Simulation summary

Within MACE-MPA-0 (machine-learned potential), aluminum tantalum oxide (AlTaO4) in Cmc2_1 (+1.5% biaxial strain in the (001) plane) is found to have a V/N of 12.4 Å³ per atom. In the lab, unstrained AlTaO4 (C2/m) shows a volume of 11.73 Å³/atom (diffraction).